DFT results

1. Ti2V2CN (space group C2/m), ε_biax = +1% in the (001) plane, all other strains zero: DFT (r2SCAN) mean nearest-neighbor separation 2.034 angstrom, shortest N–neighbor distance in the first coordination shell 2.006 angstrom, first-shell N bond distance (max.) 2.083 angstrom
2. PtNiGeSi (space group Pm), pressure: 5 GPa: DFT-PBE lattice parameter a 5.420 angstrom, lattice parameter b 3.521 angstrom, c-axis length 5.921 angstrom, calculated density 10.42 g cm⁻³, mean nearest-neighbor separation 2.364 angstrom, shortest Ge–neighbor distance in the first coordination shell 2.326 angstrom
3. PbCdS2 (space group I4/mcm), at 1.5 GPa: DFT (r2SCAN) lattice parameter a 7.215 angstrom, c-axis length 6.824 angstrom, calculated density 7.175 g cm⁻³, mean nearest-neighbor separation 2.714 angstrom, shortest S–neighbor distance in the first coordination shell 2.576 angstrom, first-shell S bond distance (max.) 2.576 angstrom
4. NiPdGe (space group P4/nmm): MACE-MPA-0 (machine-learned potential) cell volume per atom 14.0 Å^3/atom
5. TaGeSi (space group I4mm): DFT-PBE E_f -0.27 eV per atom
6. Fe2AsBr (space group P-6m2), ferromagnetically ordered: revTPSS (remark: doubtful: it includes the strain energy of another functional's geometry) E_f 0.16 eV per atom
7. Al3AsSb2 (space group P3m1), [0001]–[1-100] shear strain: +3%: PET-MAD-S 1.6+D3(BJ) (machine-learned potential) elastic strain energy 1.966 meV/atom, shear stress σ_s 0.819 GPa
8. BaCaNb2O6 (space group P4/mmm): MACE-MPA-0 (machine-learned potential) (remark: without LO-TO splitting) highest phonon wavenumber at q = 0 (without LO–TO splitting) 620 cm-1
9. D022 tantalum trialuminide: DFT (LDA) (remark: doubtful: differences from other cells or methods may come from unequal k-meshes, smearings or other settings) lowest optical phonon frequency at Γ (imaginary shown as negative) 162.7 cm-1
10. CuCoAl2 (space group P4/mmm): SevenNet-l3i5 (machine-learned potential) (remark: doubtful: it relaxed to a cell whose proportions differ from the given one's by over 8%) lowest optical phonon frequency at Γ (imaginary shown as negative) 121.0 cm-1
11. MoSSe (space group P-6m2), +1% [0001] uniaxial strain: PBE+D3(BJ) (remark: without LO-TO splitting) highest phonon wavenumber at q = 0 (without LO–TO splitting) 456 cm-1 [experimental value: MoSSe (Janus 2H-type monolayer, P3m1): highest zone-centre phonon 444 cm⁻¹ (monolayer, 10 K, Raman)]
12. Mg4CdSnO6 (space group P-3m1): DFT-PBEsol hole eff. mass (directional harmonic avg.) 1.811 m_0